Simulation summary

| Formula | Space group | Case | Theory | Remark | Result | experimental value |
|---|---|---|---|---|---|---|
| Nb4AlC2P | P-6m2, no. 187 | - | DFT-r2SCAN | - | density 6.648 g/cm³; mean distance to the nearest neighbour 2.327 Å; lattice constant a 3.211 Å; lattice constant c 12.69 Å; mean distance from the Al site to its 6 nearest neighbours 2.877 Å | - |
| ZrSn2S3Se3 | P3m1, no. 156 | - | HSE06+D3(BJ) | - | elastic constant C13 14.61 GPa; elastic constant C33 44.97 GPa; elastic constant C44 12.89 GPa; Poisson's ratio (Hill average) 0.239 | - |
| InGaAlPTe3 | Cm, no. 8 | - | DFT (LDA) | - | formation energy -0.34 eV per atom | - |
| HfW | P4/nmm, no. 129 | - | SG4 | - | volume 18.3 Å³ per atom | - |
| rock-salt barium oxide | Fm-3m, no. 225 | - | MVS | - | calculated band gap 2.50 eV | band gap 4.2 eV (single crystal) |
| TiRhCuSi2 | I-4m2, no. 119 | - | DFT-PBEsol | without LO-TO splitting | highest zone-center phonon 571 cm⁻¹ | - |
| TiAl3-type VPt3 | - | - | WC | - | magnetic moment 0.14 μB per atom | saturation moment per atom 0.025 μB (4.2 K, high-field magnetization to 150 kOe) |
| RhCu3 | P-6m2, no. 187 | - | DFT-r2SCAN | - | resistivity times mean free path, ρλ (in the basal plane) 5.912 10⁻¹⁶ Ω m²; resistivity times mean free path, ρλ (along c) 11.13 10⁻¹⁶ Ω m² | - |
| AgSc2In | P4/mmm, no. 123 | - | DFT-PBEsol | - | calculated band gap 0.00 eV | - |
| barium platinate | C2/m, no. 12 | - | DFT-PBEsol | - | static dielectric constant 16.6 | - |
| BeHg4SSe4 | R3m | - | DFT-PBEsol | without LO-TO splitting | highest zone-center phonon 517 cm⁻¹ | - |
| CsK2InCl6 | R3, no. 146 | (0001) in-plane biaxial strain of -2% | AM05 | - | calculated smallest direct gap 3.916 eV | - |